SrSiO3 (R-3) by PET-OMat-S (machine-learned potential) → volume 12 Å³/atom; vs experiment: SrSiO3 (C2/c): volume 14.87 Å³/atom (293 K, diffraction)